Formula; Symmetry; System; Theory; Remark; Result; experiment
tetragonal CeCoSb2; P4/nmm, no. 129; (110)-plane biaxial strain: +1.6%, cell clamped out of plane; r2SCAN meta-GGA; -; magnetic moment per atom 0.4 Bohr magnetons per atom; -
trigonal Rh4NiCu; P3m1, no. 156; -2.4% [0001] uniaxial strain, lateral dimensions fixed; GGA-PBEsol; doubtful; ΔE vs. the undeformed cell 9.845 meV atom⁻¹; -
tetragonal BaMn2Ge2; I4/mmm, no. 139; -; DFT-LDA; -; magnetic moment per atom 0.8 Bohr magnetons per atom; -
monoclinic Ag3Pd2Sn; C2, no. 5; -; HSE06 hybrid DFT; -; computed bandgap energy 0.0 eV; -
CuAu-I-type MnRh; -; in the unit cell of VRh; PBEsol+SOC; -; computed bandgap energy 0.0 eV; -
trigonal Ga7AlTeSe7; P3m1, no. 156; pressurized to 2 GPa; PBEsol+D3; -; computed bandgap energy 0.7 eV; -
monoclinic Ca3Ag2AsP3; Cm, no. 8; -; LAK; doubtful: it includes the strain energy of another functional's geometry; ΔHf -0.7 eV per atom; -
Mn2IrO4; P2/m; -; HSE06 hybrid DFT; -; ΔHf -1.3 eV per atom; -
Ga4NAs2Bi; R3m; -; PET-OMat-S (machine-learned potential); -; bulk modulus B 54 GPa; -
trigonal AlInN2; P3m1, no. 156; -; GGA-PBEsol; -; "directionally averaged hole effective mass (harmonic mean) 0.401 m_e; G_Hill 76.00 GPa; modulus of elasticity (Hill average) 197.2 GPa; C11 263.8 GPa; C12 109.5 GPa"; -
MgLaAlO4; Aem2; -; r2SCAN meta-GGA; -; cell volume per atom 13 A^3/atom; -
orthorhombic FeNi; Pmma, no. 51; -; WC; -; magnetic moment per atom 1.6 Bohr magnetons per atom; Fe0.5Ni0.5 (alloy, Fm-3m): saturation moment per atom = 1.65 μB (magnetisation)